DFT results

In experiments on MnAu (P4/mmm), the ordered moment is 4.6 μB (CsCl type, tetragonally distorted at room temperature, for Mn, extrapolated to 0 K). At the PBE level, MnAu in P4/mmm shows a max. atomic moment of 3.92 Bohr magnetons, a saturation magnetisation μ_0M_s of 0.00 T, a Fermi-level spin polarization magnitude of 0.0 % and an energetic preference for ferromagnetism over the lowest-lying alternative ordering of -123.1 meV per magnetic atom.

According to r²SCAN+D4, TiPt2 in I4/mmm (remark: the magnetic order is undecided) has a max. atomic moment of 0.52 Bohr magnetons, a saturation magnetisation μ_0M_s of 0.16 T, a Fermi-level spin polarization magnitude of 25 % and an energetic preference for ferromagnetism over the lowest-lying alternative ordering of 0.0 meV per magnetic atom.

Experimentally, NiWO4 (P2/c) has an ordered moment of 2.25 μB (for Ni, by neutron diffraction, on a single crystal). According to r²SCAN+U, NiWO4 in P-421m has a max. atomic moment of 1.68 Bohr magnetons, a saturation magnetisation μ_0M_s of 0.00 T and an energetic preference for ferromagnetism over the lowest-lying alternative ordering of -1 meV per magnetic atom.

As measured, Fe0.75Rh0.25 (alloy) has a saturation moment per atom of 2.39 μB (0 K). According to r²SCAN, Fe3Rh in P4/mmm has a max. atomic moment of 3.13 Bohr magnetons, a saturation magnetisation μ_0M_s of 2.22 T, a Fermi-level spin polarization magnitude of 35 % and an energetic preference for ferromagnetism over the lowest-lying alternative ordering of 153 meV per magnetic atom.